{"compound": "LiO", "space_group": "P-62m", "system": "at 6 GPa", "method": "AM05", "calculated electronic band gap [eV]": 1.80, "experimental value": "LiO (P63/mmc) at ambient pressure: optical gap 3.0 eV (powder, 295 K, UV/Vis diffuse reflectance)"}